Computed values

Calculations on Ga2Al3P5 in R3m with r²SCAN yield a lattice constant a of 3.867 Å, a lattice constant c of 47.35 Å, a density of 3.049 g/cm³ and a mean distance to the nearest neighbour of 2.366 Å.
With r²SCAN, we obtain for monoclinic Cs2KAc3Te6 in No. 12 a lattice constant a of 8.479 Å, a lattice constant b of 14.68 Å, a lattice constant c of 9.191 Å, a density of 5.342 g/cm³, a mean distance to the nearest neighbour of 3.462 Å and a β of the conventional cell of 107.9 °.
With rVV10, we obtain for monoclinic BiSb3S6 in No. 8 (under 0.5 GPa pressure) a lattice constant a of 19.97 Å, a lattice constant b of 3.969 Å, a lattice constant c of 6.994 Å, a density of 4.899 g/cm³, a mean distance to the nearest neighbour of 2.676 Å and a shortest distance from Bi to its first shell of neighbours of 2.805 Å.
With r²SCAN, we obtain for cubic Al4N3P in No. 215 (under 16 GPa pressure) a lattice constant a of 4.523 Å, a density of 3.248 g/cm³, a mean distance to the nearest neighbour of 1.935 Å, a shortest distance from Al to its first shell of neighbours of 1.905 Å, a longest distance from Al to its first shell of neighbours of 2.142 Å and a change in volume of -7.993 %.
Calculations on trigonal ordered GaTe0.125Se0.875 in No. 156 (+0.75% uniaxial deformation along [11-20]) with r2SCAN+D3(BJ) yield a lattice constant a of 3.799 Å, a lattice constant c of 32.36 Å, a density of 5.059 g/cm³, a mean distance to the nearest neighbour of 2.456 Å, a shortest distance from Te to its first shell of neighbours of 2.590 Å and a longest distance from Te to its first shell of neighbours of 2.592 Å.
Calculations on InAl5P4As2 in P3m1 with r²SCAN yield a lattice constant a of 3.964 Å, a lattice constant c of 19.51 Å, a density of 3.275 g/cm³ and a mean distance to the nearest neighbour of 2.407 Å.
With GGA-PBEsol, we obtain for orthorhombic Cr4Pd in No. 69 a lattice constant a of 2.879 Å, a lattice constant b of 4.103 Å, a lattice constant c of 20.22 Å, a density of 8.743 g/cm³, a mean distance to the nearest neighbour of 2.406 Å and a mean distance from Pd to its 8 nearest neighbours of 2.558 Å.
With HSE, we obtain for rhombohedral YInSe2 in No. 160 a lattice constant a of 4.121 Å, a lattice constant c of 23.57 Å, a density of 5.196 g/cm³ and a mean distance to the nearest neighbour of 2.967 Å.
With r²SCAN, we obtain for MgHg4S5 in I-4m2 a lattice constant a of 4.165 Å, a lattice constant c of 29.19 Å, a density of 6.474 g/cm³ and a mean distance to the nearest neighbour of 2.532 Å.
With r²SCAN, we obtain for monoclinic Te2SeSO8 in No. 8 (biaxial ε_∥ = +3%, (010) plane) a lattice constant a of 13.45 Å, a lattice constant b of 6.649 Å, a density of 4.202 g/cm³, a mean distance to the nearest neighbour of 1.715 Å, a shortest distance from Se to its first shell of neighbours of 1.697 Å and a longest distance from Se to its first shell of neighbours of 1.720 Å.
With r²SCAN, we obtain for hexagonal Sc2HfZn6 in No. 191 a lattice constant a of 7.457 Å, a lattice constant c of 3.147 Å, a density of 7.240 g/cm³ and a mean distance to the nearest neighbour of 2.634 Å.
With r²SCAN, we obtain for rhombohedral ordered Hg0.4Cd0.6S0.8Se0.2 in No. 160 (biaxial ε_∥ = +2%, (0001) plane) a lattice constant a of 4.293 Å, a lattice constant c of 50.50 Å, a density of 5.845 g/cm³, a mean distance to the nearest neighbour of 2.581 Å, a shortest distance from Hg to its first shell of neighbours of 2.576 Å and a longest distance from Hg to its first shell of neighbours of 2.651 Å.
With r2SCAN+D3(BJ), we obtain for Hf3S2Se2Te2 in C2/m a lattice constant a of 14.96 Å, a lattice constant b of 3.772 Å, a lattice constant c of 8.967 Å, a density of 6.960 g/cm³, a mean distance to the nearest neighbour of 2.641 Å and a β of the conventional cell of 107.3 °.
Calculations on cubic Ca6SnS8 in No. 225 with r²SCAN yield a lattice constant a of 11.34 Å, a density of 2.808 g/cm³ and a mean distance to the nearest neighbour of 2.726 Å.
Calculations on orthorhombic MoB (biaxial ε_∥ = +0.5%, (010) plane) with r²SCAN yield a lattice constant a of 3.162 Å, a lattice constant b of 8.464 Å, a lattice constant c of 3.098 Å, a density of 8.554 g/cm³, a mean distance to the nearest neighbour of 2.089 Å and a shortest distance from B to its first shell of neighbours of 1.852 Å. In the lab, MoB (Cmcm) shows a = 3.142, b = 8.496, c = 3.072 Å (on the paper's own axes). In the lab, unstrained MoB (β, orthorhombic, Cmcm) shows a density of 8.5 g/cm³.
Calculations on Heusler NbRu2Al with r²SCAN yield a lattice constant a of 6.154 Å, a density of 9.177 g/cm³, a mean distance to the nearest neighbour of 2.665 Å, a shortest distance from Al to its first shell of neighbours of 2.665 Å and a longest distance from Al to its first shell of neighbours of 2.665 Å. Experimentally, it has a = 6.15 Å (295 K, powder X-ray diffraction).
With r²SCAN, we obtain for Sr4HfPbO8 in P2/m a lattice constant a of 6.111 Å, a lattice constant b of 3.419 Å, a lattice constant c of 10.21 Å, a density of 6.725 g/cm³, a mean distance to the nearest neighbour of 2.245 Å and a β of the conventional cell of 90.50 °.
With r²SCAN, we obtain for LaPdSi in I41md a lattice constant a of 4.282 Å, a lattice constant c of 14.67 Å, a density of 6.750 g/cm³ and a mean distance to the nearest neighbour of 2.708 Å.
Calculations on AgNCO in Cmcm (+1% biaxial strain in the (100) plane) with r2SCAN+D3(BJ) yield a lattice constant a of 3.594 Å, a lattice constant b of 11.03 Å, a lattice constant c of 5.881 Å, a density of 4.270 g/cm³, a mean distance to the nearest neighbour of 1.433 Å and a shortest distance from O to its first shell of neighbours of 1.229 Å. In experiments on AgNCO (Cmcm), a = 3.88, b = 10.752, c = 5.804 Å (crystal structure redetermination, on the paper's own axes). In experiments on unstrained AgNCO (orthorhombic, Cmcm), the density is 4.107 g/cm³ (single crystal, X-ray density, X-ray diffraction).
Calculations on tetragonal Ta2Se in No. 129 with r2SCAN+D3(BJ) yield a lattice constant a of 3.364 Å, a lattice constant c of 9.907 Å, a density of 13.06 g/cm³, a mean distance to the nearest neighbour of 2.718 Å, a shortest distance from Se to its first shell of neighbours of 2.665 Å and a longest distance from Se to its first shell of neighbours of 2.832 Å. In the lab, Ta2Se (P4/nmm) shows a = 3.375, c = 9.832 Å.
With r²SCAN, we obtain for CaGaAlSe2S2 in P21 (-1.6% biaxial strain in the (010) plane) a lattice constant a of 6.859 Å, a lattice constant b of 7.713 Å, a lattice constant c of 6.865 Å, a density of 3.557 g/cm³, a mean distance to the nearest neighbour of 2.366 Å and a longest distance from Ga to its first shell of neighbours of 2.416 Å.
With r²SCAN, we obtain for orthorhombic ordered In0.25Ga0.25Al0.5N in No. 38 a lattice constant a of 3.220 Å, a lattice constant b of 6.458 Å, a lattice constant c of 9.138 Å, a density of 5.148 g/cm³, a mean distance to the nearest neighbour of 1.928 Å and a shortest distance from In to its first shell of neighbours of 2.093 Å.
Calculations on trigonal InGa5As3Sb3 in No. 156 (biaxial ε_∥ = +2.4%, (0001) plane) with r²SCAN yield a lattice constant a of 4.334 Å, a lattice constant c of 20.47 Å, a density of 5.255 g/cm³, a mean distance to the nearest neighbour of 2.577 Å, a shortest distance from In to its first shell of neighbours of 2.648 Å and a longest distance from In to its first shell of neighbours of 2.655 Å.
Calculations on 3R-WS2 in R3m (+2.4% biaxial strain in the (0001) plane) with rev-vdW-DF2 yield a lattice constant a of 3.250 Å, a lattice constant c of 18.28 Å, a density of 7.386 g/cm³, a mean distance to the nearest neighbour of 2.434 Å, a shortest distance from W to its first shell of neighbours of 2.433 Å and a longest distance from W to its first shell of neighbours of 2.434 Å. In experiments on unstrained WS2 (3R, R3m), the density is 7.73 g/cm³. In experiments on unstrained WS2 (rhombohedral, R3m), a = 3.162, c = 18.5 Å.